Within r2SCAN meta-GGA, famatinite Cu3SbS4 (I-42m) (-3% biaxial strain in the (100) plane) is found to have a lattice constant c of 10.42 Å, a density of 4.834 g/cm³, a mean distance to the nearest neighbour of 2.287 Å, a shortest distance from S to its first shell of neighbours of 2.265 Å, a longest distance from S to its first shell of neighbours of 2.427 Å and a strain normal to the (100) plane of 3.849 %. Experiment gives unstrained Cu3SbS4 (famatinite, I-42m) a = 5.385, c = 10.754 Å (300 K) and a density of 4.687 g/cm³ (299 K, X-ray density).
In1 N1 ((0001) plane strained biaxially by -0.75%) was studied in PBE+D3(BJ) (remark: without LO-TO splitting), where its top optical phonon equals 550 cm⁻¹. Measurements on In1 N1 (F-43m) find a highest zone-centre phonon of 457 cm⁻¹ (film, Raman scattering).
A freestanding sheet of Cr1 Sn2 Te6 W1 (in the unit cell of Ge₂CrWTe₆) was studied in DFT (PBEsol), where its density of states within about 0.2 eV of the Fermi level equals 0.677 states/eV per atom, its spin polarisation near the Fermi level equals -8.51 % and its largest spin moment on one atom equals 2.879 μB.
ordered Ta₀.₅Nb₀.₅C (No. 187) (at 20 gigapascals) was studied in r2SCAN meta-GGA, where its volume equals 12.4 Å³ per atom.
Within DFT (PBEsol), tetragonal SrC₂ is found to have a static permittivity of 9.8.
Mn1 S2 (No. 227) was studied in PET-OMat-S (machine-learned potential), where its bulk modulus equals 47 GPa. As measured, Mn1 S2 (hauerite, Pa-3) has a bulk modulus of 76 GPa (static compression).
ordered W₀.₅Mo₀.₅ (No. 166) (at 6 gigapascals) was studied in DFT (PBEsol), where its lattice constant a equals 2.947 Å, its lattice constant c equals 12.43 Å, its density equals 14.90 g/cm³, its mean distance to the nearest neighbour equals 2.681 Å, its shortest distance from W to its first shell of neighbours equals 2.681 Å and its longest distance from W to its first shell of neighbours equals 2.947 Å.
HfTi4Se10 (P-3m1) (at 6 GPa) was studied in PBE+D3(BJ), where its change in volume equals -9.798 %.
ordered In₀.₅Ga₀.₅Te (No. 23) (-1% uniaxial deformation along [100]) was studied in HSE06@PBE (remark: doubtful: the step to a band edge, which was taken from another method's bands, may not hold here), where its calculated band gap equals 0.44 eV.
Co1 Ir1 Mo2 (No. 156) was studied in MACE-MPA-0 (machine-learned potential), where its elastic constant C11 equals 314.1 GPa, its elastic constant C12 equals 230.6 GPa, its elastic constant C13 equals 126.8 GPa, its elastic constant C33 equals 363.4 GPa and its elastic constant C44 equals 0.50 GPa.
Al1 B1 Ga1 N3 (No. 156) (at 12 gigapascals) was studied in WC, where its calculated smallest direct gap equals 3.507 eV.
Within r2SCAN meta-GGA, Al1 In1 N1 Sb1 (No. 115) is found to have a volume of 20.4 Å³ per atom.
S1 Se1 W1 (No. 164) was studied in rev-vdW-DF2, where its energy of formation equals -0.75 eV per atom.
Within DFT (PBEsol), Co5 Pd2 Pt3 (No. 10) (FM state) is found to have a lattice constant a of 6.435 Å, a lattice constant b of 2.641 Å, a lattice constant c of 7.797 Å, a density of 14.17 g/cm³, a mean distance to the nearest neighbour of 2.611 Å and a β of the conventional cell of 104.9 °.
Within DFT (PBEsol), ordered Cs₀.₅K₀.₅Cl (No. 166) (+1% biaxial strain in (0001), no Poisson relaxation) is found to have a static permittivity of 6.0.
Ge1 S1 Se3 Sn1 (No. 156) was studied in r2SCAN+D3(BJ), where its calculated smallest direct gap equals 0.793 eV.